Computed values

Crystal & Symmetry & Case & Functional & Lowest optical phonon at Γ (negative if imaginary) by r2SCAN+U [cm⁻¹] & Highest phonon at Γ without the LO shift by r2SCAN+U [cm⁻¹] & Lowest phonon among the waves that double the cell (negative if imaginary) by r2SCAN+U [cm⁻¹] & Most imaginary phonon (negative, or 0 if there is none) by r2SCAN+U [cm⁻¹] & Top of the phonon spectrum by r2SCAN+U [cm⁻¹] & Mean phonon frequency by r2SCAN+U [cm⁻¹] & experimental value \\
\hline
Bi4Ti3O12 & I-43d & - & r2SCAN+U, harmonic & 52 & 825 & 41 & 0 & 831 & 326 & - \\
ordered MnGa1.5Al0.5O4 & R-3m & element: Al & harmonic phonons (r2SCAN+U, with PBEsol+U's Born charges) & 138 & 722 & 87 & 0 & 724 & 380 & - \\
Fe2O3 & Cmc21 & element: Fe & harmonic phonons (r2SCAN+U, with PBEsol+U's Born charges) & 108 & 861 & 31 & 0 & 937 & 362 & Fe2O3 (corundum-type alpha, R-3c): highest zone-centre phonon 614 cm⁻¹ (powder, Raman) \\
Ca9FeO10 & C2/m & element: Fe & harmonic phonons (r2SCAN+U, with PBEsol+U's Born charges) & 116 & 508 & 82 & 0 & 566 & 293 & - \\
LiCuO2 & I41/amd & - & r2SCAN+U, harmonic & 198 & 550 & 138 & 0 & 583 & 364 & - \\
Ca2AgNi2V2O8(AsO4) & P21/c & - & harmonic phonons (r2SCAN+U, with PBEsol+U's Born charges) & 36 & 899 & 30 & 0 & 916 & 366 & - \\
Ti3O4 & Cmc21 & - & harmonic phonons (r2SCAN+U, with PBEsol+U's Born charges) & 89 & 628 & 58 & 0 & 692 & 351 & - \\